First-principles data

hexagonal GaInO3 (P6_3/mmc, No. 194) | optB86b-vdW | average volume per atom: 11.8 Å³/atom [experimental value: volume 11.42 Å³/atom (diffraction)]